According to PET-OMat-S (machine-learned potential), Nb₃V₃Ru₂ in R3m has a formation energy per atom of -0.18 eV atom⁻¹.
At the PET-MAD-S 1.6 (machine-learned potential) level, InB₂P₃ in P3m1 (remark: without LO-TO splitting) shows a highest-frequency Γ mode without LO–TO splitting of 808 1/cm.
According to PBE+D3, Mg in R-3m has a cell volume per atom of 22.8 Å3/atom. When Mg (P63/mmc) is measured, the volume is 23.79 Å³/atom (diffraction).
According to GGA-PBE, Ti₃Se₄Te₂ in P3̄m1 (remark: doubtful: it includes the strain energy of another functional's geometry) has a formation energy per atom of -0.99 eV atom⁻¹.
According to GGA-PBE, MnFeSe₂ in P4̄m2 (biaxially strained by -1.2% in the (001) plane) has a magnetic moment per atom of 0.84 μB per atom.
At the Stillinger-Weber (force field) level, HgZnTe2 in P-4m2 (+3% biaxial strain in the (110) plane) shows a lowest q = 0 optical phonon frequency ν_opt (minus sign if imaginary) of 62.02 1/cm.
At the LDA level, Bi₂SbSe₃ in P3̄m1 (lattice parameters set to Bi₂SbTe₃ values) (remark: doubtful) shows a density of states at the Fermi level of 0.573 states/eV per atom.
At the PBEsol+D3(BJ) level, Zn₃SiO₅ in P4/nmm (remark: doubtful: it includes the strain energy of another functional's geometry) shows a formation energy per atom of -1.92 eV atom⁻¹.
According to rev-vdW-DF2, PdSeS in P2₁/c has a cell volume per atom of 20.4 Å3/atom.
According to optB86b-vdW, Ba₂ZrGeO₆ in Amm2 has a theoretical Eg (direct) of 2.540 eV.
According to LDA, MnCuZnAl in P4mm (at 4 GPa) has a DOS near EF (about ±0.2 eV) of 0.446 states/eV per atom, a mean Fermi velocity ⟨vF⟩ of 4.250 10⁵ m/s, a spin polarisation in the vicinity of the Fermi level of -25.82 % and a maximum atom-resolved spin moment of 2.233 μB.
According to GGA-PBEsol, a nanosheet of CdNi₂Br₆ has an ionisation energy of 6.03 eV.
According to GGA-PBEsol, In₂GaScN₄ in I4̄ (biaxially strained by +0.8% in the (100) plane) has an average electron effective mass of 0.27 m_0.
At the GGA-PBEsol level, InAl3C3 in P-6m2 (-0.75% uniaxial strain along [1-100]) shows a DOS near EF (about ±0.2 eV) of 0.274 states/eV per atom, an elastic strain energy of 0.344 meV atom⁻¹ and a uniaxial stress (tension positive) of -0.980 GPa.
At the HSE06@PBE level, Ag₆BiSbSe₆ in R3 (strained +3% in shear between [112̄0] and [11̄00]) shows a theoretical Eg (direct) of 1.931 eV.
According to GGA-PBEsol, Li₄NbO₄ in I4/m (biaxially strained by +1% in the (001) plane) (remark: doubtful: the k-mesh, or the interpolation on it, may be too coarse) has a DOS near EF (about ±0.2 eV) of 0.030 states/eV per atom.